LiIO3 (P42/n): theory against experiment

Volume: calculated: r2SCAN 14.64 Å³/atom | experiment: 14.76 Å³/atom (diffraction); 14.58 Å³/atom (diffraction)